Computed values

PBE+D3 gives the potassium lithium gold oxide KLi2AuO2 in P1 (remark: doubtful: it includes the strain energy of another functional's geometry) a ΔE relative to the I4mm configuration of 58.88 meV per atom. PBEsol+D3 gives H4Mg3O5 in P-3m1 (under uniaxial strain of +2.4% in the [1-100] direction, other dimensions fixed) a conduction-band effective mass of 0.41 m0. PET-OMat-S (machine-learned potential) predicts that intermetallic Mn3PtNi8 in P4/mmm has a VRH shear modulus G of 91.92 GPa, a Hill Young's modulus E_H of 233.4 GPa, a C11 of 243.4 GPa, a C12 of 130.8 GPa, a C13 of 133.7 GPa and a C33 of 236.6 GPa. PBE+D3 gives Al2PSb in R3m (remark: without LO-TO splitting) a highest-frequency Γ mode without LO–TO splitting of 412 cm⁻¹. rigid-ion Morse (force field) predicts that the calcium zinc oxide CaZn5O6 in R3 has a bulk modulus B of 129 GPa. DFT-LDA gives O2PbSeZr in P4/mmm a θ_D from the mean sound velocity of 349.0 K. GGA-PBE gives intermetallic Mn3Co3Sn2 in P-4m2 (ε_biax = -1.6% in the (001) plane) a density of electronic states g(E) within roughly 0.2 eV on either side of the Fermi level of 0.975 states/eV per atom, a spin polarization near the Fermi level of -59.06 % and a maximum local spin moment of 3.112 μB. SCAN predicts that the nickel indium antimonide Ni4In7Sb in R3m (ε_biax = +2.4% in the (0001) plane) has a density of electronic states g(E) within roughly 0.4 eV on either side of the Fermi level of 0.452 states/eV per atom. PBE+U gives the strontium titanium lead oxide Sr2TiPbO6 in I4/m an atomic volume of 14.0 Å3/atom. HSE06@PBE gives ordered Cd0.25Zn0.75O in P3m1 a calculated direct band gap of 1.681 eV. Measurements on Cd0.25Zn0.75O (alloy, P63mc) find a band gap of 2.46 eV (film, near-band-edge luminescence). r²SCAN predicts that intermetallic TlIn2 in P6/mmm has a density of electronic states g(E) within roughly 0.2 eV on either side of the Fermi level of 0.479 states/eV per atom and a mean carrier speed at the Fermi energy of 10.55 10⁵ m/s. r²SCAN+rVV10 gives intermetallic RuIr in P-6m2 (ε_biax = -1% in the (0001) plane) a density of electronic states g(E) within roughly 0.2 eV on either side of the Fermi level of 0.850 states/eV per atom, a mean carrier speed at the Fermi energy of 5.807 10⁵ m/s, an E(ε) − E(0) of 7.091 meV per atom and an average of the two in-plane principal stresses (tension taken as positive) of -8.211 GPa. GGA-PBEsol predicts that SiSn in Cm (-1% biaxial strain in the (001) plane) has a calculated energy gap of 0.00 eV. GGA-PBE gives ordered Ba1.5Sr0.5OI2 in Cm a shortest O nearest-neighbour distance of 2.394 angstrom and a d_max from O to its first coordination shell of 2.564 angstrom. r²SCAN gives intermetallic Au2CuInSn in P3m1 a formation energy of -0.07 eV per atom. r²SCAN+rVV10 predicts that ordered ZnHf0.5Zr0.5O3 in P4/mmm (remark: doubtful: it includes the strain energy of another functional's geometry) has a formation energy of -2.13 eV per atom.